When FeCl4 (Cmmm, orthorhombic) is calculated with HSE06, the magnetic moment is 0.00 μB per atom.
We ran PBEsol+SOC on Al2GaFe3 (P4/mmm, tetragonal) (biaxially strained by -1.2% in the (001) plane) and found that its magnetic moment is 0.34 μB per atom.
When ZnRh3Ag2 (P4/mmm, tetragonal) (in the unit cell of Ag2Cu3Zn) is calculated with PBEsol, the magnetic moment is 0.08 μB per atom.
We ran PBEsol on V6CuAu (Pm-3) (remark: doubtful) and found that its magnetic moment is 0.16 μB per atom.
When GdMnCo4 (F-43m) is calculated with r2SCAN (remark: not the ground state), the magnetic moment is 2.89 μB per atom.
When NiCeO3 (R-3c, rhombohedral) is calculated with PBEsol, the magnetic moment is 0.07 μB per atom.
When Bi2Mn2Ca (I4/mmm, tetragonal) (under 0.5 GPa) is calculated with PBEsol+SOC, the magnetic moment is 0.00 μB per atom.
We ran BLYP on CoFeNbSi (F-43m, cubic) and found that its magnetic moment is 0.49 μB per atom.
When Co3Ir (P-6m2) is calculated with PBEsol (remark: doubtful: two programs disagree under PBEsol), the magnetic moment is 1.23 μB per atom.
We ran HSE06 on Sn4GaZnCo6 (P6/mmm, hexagonal) (in the unit cell of Co6ZnGaGe4) (remark: doubtful: the cells may be in different spin or electronic states, so their differences needn't come from the stated change) and found that its magnetic moment is 0.26 μB per atom.
When Al2FeMn (P4/mmm, tetragonal) is calculated with PBEsol, the magnetic moment is 0.61 μB per atom. In the lab, Al2FeMn (alloy, Pm-3m) shows a saturation moment per atom of 0.4725 μB (5 K, vibrating sample magnetometry).
When Mn2CaAs2 (P-3m1, trigonal) (ε_biax = +3% in the (0001) plane, all other strains zero) is calculated with r²SCAN+SOC (remark: not the ground state), the magnetic moment is 1.98 μB per atom.
We ran HSE06 on Ni4Au (R-3m) (remark: doubtful: the cell isn't fully relaxed) and found that its magnetic moment is 0.74 μB per atom.
When CdMnIn2F6 (Fm-3m, cubic) is calculated with r2SCAN (remark: not the ground state), the magnetic moment is 0.50 μB per atom.
We ran r2SCAN on Co3TiLu2 (P2/m, monoclinic) (remark: doubtful) and found that its magnetic moment is 0.26 μB per atom.
When MnTlF6 (R-3, rhombohedral) is calculated with PBEsol+U, the magnetic moment is 0.50 μB per atom.
When Mn3Cu (Pm-3m) is calculated with HISS (remark: doubtful: the run may have ended in a false, metastable or unconverged electronic or spin state), the magnetic moment is 1.05 μB per atom.
We ran MGGAC on FeRbF6 (R-3m, rhombohedral) (in the unit cell of RbRuF6) and found that its magnetic moment is 0.38 μB per atom.
When V3Fe5 (R32) is calculated with r²SCAN+rVV10 (remark: doubtful), the magnetic moment is 0.80 μB per atom.
We ran MGGAC on RuIr5Mn2V4 (I4/mmm, tetragonal) and found that its magnetic moment is 1.18 μB per atom.
When MnTiBaP2O (Pmmm, orthorhombic) (in the unit cell of BaTiMnAs2O) is calculated with r2SCAN, the magnetic moment is 0.57 μB per atom.
We ran HSE06+D3(BJ) on VS2 (R-3m) (-0.8% biaxial strain in the (0001) plane) and found that its magnetic moment is 0.28 μB per atom.
When Ir3Ru3Cr2 (Fmmm, orthorhombic) is calculated with WC, the magnetic moment is 0.17 μB per atom.
When FeMn2Ti3 (P4/mmm, tetragonal) (ε_biax = +3% in the (001) plane, all other strains zero) is calculated with LDA, the magnetic moment is 0.14 μB per atom.